L12 Ag3Au (Pm-3m), on the lattice of Ag3In | PBEsol (remark: doubtful) | D(E) averaged from about 0.2 eV below to about 0.2 eV above E_F 0.321 states/eV per atom
trigonal Pt2Al3 (P-3m1, #164) | LDA | D(E) averaged from about 0.2 eV below to about 0.2 eV above E_F 0.170 states/eV per atom
hexagonal TaGe (P63/mmc, #194) | PBEsol | D(E) averaged from about 0.2 eV below to about 0.2 eV above E_F 0.867 states/eV per atom | Fermi velocity averaged over the Fermi surface 3.896 10⁵ m/s | direction-averaged ω_p 4.787 eV | ω_p (basal plane) 4.327 eV | unscreened plasma frequency along c 5.593 eV | mean ρ_0 × λ over crystal directions 11.07 10⁻¹⁶ Ω m²
Ti3Pt (Pm-3n) | PBEsol | D(E) averaged from about 0.2 eV below to about 0.2 eV above E_F 1.188 states/eV per atom
gamma-TiAl (P4/mmm, #123), at 2 GPa | PBEsol | D(E) averaged from about 0.2 eV below to about 0.2 eV above E_F 0.897 states/eV per atom | Fermi velocity averaged over the Fermi surface 3.711 10⁵ m/s | direction-averaged ω_p 4.973 eV | ω_p (basal plane) 5.146 eV | unscreened plasma frequency along c 4.606 eV | mean ρ_0 × λ over crystal directions 8.538 10⁻¹⁶ Ω m²
α-MoB2 (P6/mmm) | PBE | D(E) averaged from about 0.2 eV below to about 0.2 eV above E_F 0.503 states/eV per atom | Fermi velocity averaged over the Fermi surface 6.369 10⁵ m/s
AuGa2 (Fm-3m) | PBEsol | D(E) averaged from about 0.2 eV below to about 0.2 eV above E_F 0.308 states/eV per atom | Fermi velocity averaged over the Fermi surface 11.17 10⁵ m/s | direction-averaged ω_p 7.641 eV | mean ρ_0 × λ over crystal directions 10.23 10⁻¹⁶ Ω m²
AlB2-type YB2 | PBEsol | D(E) averaged from about 0.2 eV below to about 0.2 eV above E_F 0.330 states/eV per atom | Fermi velocity averaged over the Fermi surface 6.015 10⁵ m/s | direction-averaged ω_p 5.282 eV | ω_p (basal plane) 5.508 eV | unscreened plasma frequency along c 4.800 eV | mean ρ_0 × λ over crystal directions 11.16 10⁻¹⁶ Ω m²
C11b TaNi2 | rev-vdW-DF2 | D(E) averaged from about 0.2 eV below to about 0.2 eV above E_F 0.451 states/eV per atom | Fermi velocity averaged over the Fermi surface 4.135 10⁵ m/s
cubic RuCu2Al (Fm-3m, #225) | PBEsol | D(E) averaged from about 0.2 eV below to about 0.2 eV above E_F 0.622 states/eV per atom | Fermi velocity averaged over the Fermi surface 3.604 10⁵ m/s | C11 180.7 GPa | C12 194.1 GPa | C44 110.0 GPa
Mo2AsN (P-6m2) | PBEsol | D(E) averaged from about 0.2 eV below to about 0.2 eV above E_F 0.550 states/eV per atom | Fermi velocity averaged over the Fermi surface 4.536 10⁵ m/s | shear modulus (VRH average) 138.1 GPa | Young's modulus (Voigt–Reuss–Hill average) 353.0 GPa | C11 405.1 GPa | C12 140.1 GPa
Ag (Fm-3m), +1.5% shear strain between [001] and [110] | PBE (remark: doubtful) | D(E) averaged from about 0.2 eV below to about 0.2 eV above E_F 0.275 states/eV per atom | strain energy 0.138 meV/atom
BP (P63/mmc) | GFN1-xTB (tight binding) (remark: doubtful: it relaxed to a cell whose proportions differ from the given one's by over 8%) | D(E) averaged from about 0.2 eV below to about 0.2 eV above E_F 0.459 states/eV per atom | Fermi velocity averaged over the Fermi surface 8.667 10⁵ m/s | E − E_ZB 1081 meV/atom
hcp Sc | PBEsol | D(E) averaged from about 0.2 eV below to about 0.2 eV above E_F 1.937 states/eV per atom | Fermi velocity averaged over the Fermi surface 2.386 10⁵ m/s | shear modulus (VRH average) 34.27 GPa | Young's modulus (Voigt–Reuss–Hill average) 85.77 GPa | C11 107.0 GPa | C12 39.04 GPa; vs lab value: shear modulus = 28.8 GPa (296 K, low reliability), Young's modulus = 75.5 GPa (296 K, low reliability), C11 = 99.3 GPa (α, hcp, 300 K), C12 = 45.7 GPa (α, close-packed hexagonal, single crystal, 300 K)
TaNbP2 (P-6m2) | vdW-DF-C09 | D(E) averaged from about 0.2 eV below to about 0.2 eV above E_F 0.180 states/eV per atom | Fermi velocity averaged over the Fermi surface 3.501 10⁵ m/s
tetragonal YC2 (I4/mmm, #139) | r2SCAN | D(E) averaged from about 0.2 eV below to about 0.2 eV above E_F 0.248 states/eV per atom | Fermi velocity averaged over the Fermi surface 9.540 10⁵ m/s | direction-averaged ω_p 6.974 eV | ω_p (basal plane) 6.399 eV | unscreened plasma frequency along c 8.001 eV | mean ρ_0 × λ over crystal directions 10.65 10⁻¹⁶ Ω m²
tetragonal ordered Hf0.5Zr0.25Ti0.25N (I-4m2, #119) | WC | D(E) averaged from about 0.2 eV below to about 0.2 eV above E_F 0.348 states/eV per atom
hexagonal Be (P63/mmc, #194) | r2SCAN | D(E) averaged from about 0.2 eV below to about 0.2 eV above E_F 0.056 states/eV per atom | direction-averaged ω_p 5.879 eV | ω_p (basal plane) 6.315 eV | unscreened plasma frequency along c 4.891 eV | mean ρ_0 × λ over crystal directions 19.26 10⁻¹⁶ Ω m² | in-plane ρ_0 × λ (⊥ c) 17.11 10⁻¹⁶ Ω m²
AgCu2Sb (P-6m2) | r2SCAN | D(E) averaged from about 0.2 eV below to about 0.2 eV above E_F 0.444 states/eV per atom | Fermi velocity averaged over the Fermi surface 8.568 10⁵ m/s | direction-averaged ω_p 7.418 eV | ω_p (basal plane) 7.369 eV | unscreened plasma frequency along c 7.514 eV | mean ρ_0 × λ over crystal directions 8.475 10⁻¹⁶ Ω m²
tetragonal TaTiNbN3 (I4mm, #107) | r2SCAN | D(E) averaged from about 0.2 eV below to about 0.2 eV above E_F 0.430 states/eV per atom | direction-averaged ω_p 8.795 eV | ω_p (basal plane) 9.536 eV | unscreened plasma frequency along c 7.084 eV | mean ρ_0 × λ over crystal directions 5.534 10⁻¹⁶ Ω m² | in-plane ρ_0 × λ (⊥ c) 4.816 10⁻¹⁶ Ω m²
rock-salt LaS | PBE | D(E) averaged from about 0.2 eV below to about 0.2 eV above E_F 0.585 states/eV per atom | Fermi velocity averaged over the Fermi surface 6.902 10⁵ m/s | shear modulus (VRH average) 40.56 GPa | Young's modulus (Voigt–Reuss–Hill average) 104.4 GPa | C11 196.0 GPa | C12 24.58 GPa
cubic ordered Sn0.5Ge0.5 (F-43m, #216), -0.8% biaxial strain in the (001) plane | r2SCAN | D(E) averaged from about 0.2 eV below to about 0.2 eV above E_F 0.013 states/eV per atom | strain energy 1.237 meV/atom | average in-plane stress (tensile positive) -0.798 GPa
WNbC (R3m), on the lattice of WMoC | r2SCAN | D(E) averaged from about 0.2 eV below to about 0.2 eV above E_F 0.544 states/eV per atom | Fermi velocity averaged over the Fermi surface 5.570 10⁵ m/s
hexagonal WC (P-6m2, #187) | PBE | D(E) averaged from about 0.2 eV below to about 0.2 eV above E_F 0.145 states/eV per atom
AlNbCP (P3m1) | vdW-DF-C09 | D(E) averaged from about 0.2 eV below to about 0.2 eV above E_F 0.350 states/eV per atom | Fermi velocity averaged over the Fermi surface 5.345 10⁵ m/s
hexagonal TaNb2N3 (P-62m, #189) | r2SCAN (remark: doubtful) | D(E) averaged from about 0.2 eV below to about 0.2 eV above E_F 0.051 states/eV per atom
orthorhombic VNi2 (Immm, #71), on the lattice of VPt2 | WC | D(E) averaged from about 0.2 eV below to about 0.2 eV above E_F 1.154 states/eV per atom | Fermi velocity averaged over the Fermi surface 2.710 10⁵ m/s
hexagonal NbC (P-6m2, #187) | r2SCAN | D(E) averaged from about 0.2 eV below to about 0.2 eV above E_F 0.785 states/eV per atom | Fermi velocity averaged over the Fermi surface 3.735 10⁵ m/s | direction-averaged ω_p 5.384 eV | ω_p (basal plane) 5.604 eV | unscreened plasma frequency along c 4.915 eV | mean ρ_0 × λ over crystal directions 7.244 10⁻¹⁶ Ω m²
rock-salt HfC | PBE | D(E) averaged from about 0.2 eV below to about 0.2 eV above E_F 0.141 states/eV per atom | shear modulus (VRH average) 184.7 GPa | Young's modulus (Voigt–Reuss–Hill average) 440.6 GPa | C11 510.6 GPa | C12 103.5 GPa | C44 173.0 GPa; vs lab value: shear modulus = 179 GPa (ceramic, 298 K, self-bonded sintered compact), Young's modulus = 425 GPa (face-centered cubic), C11 = 500 GPa, C12 = 114 GPa (B1 NaCl, 298 K), C44 = 180 GPa (B1 NaCl, 298 K)
rhombohedral VTiC (R3m, #160), on the lattice of ZrTiC | PW91 | D(E) averaged from about 0.2 eV below to about 0.2 eV above E_F 1.102 states/eV per atom | Fermi velocity averaged over the Fermi surface 2.261 10⁵ m/s
cubic TaWCu2 (Fm-3m, #225) | PBEsol | D(E) averaged from about 0.2 eV below to about 0.2 eV above E_F 1.129 states/eV per atom | Fermi velocity averaged over the Fermi surface 2.947 10⁵ m/s | direction-averaged ω_p 4.944 eV | mean ρ_0 × λ over crystal directions 6.749 10⁻¹⁶ Ω m²
cubic NiMo (Pm-3m, #221) | PBE | D(E) averaged from about 0.2 eV below to about 0.2 eV above E_F 1.584 states/eV per atom | direction-averaged ω_p 6.541 eV | mean ρ_0 × λ over crystal directions 4.754 10⁻¹⁶ Ω m²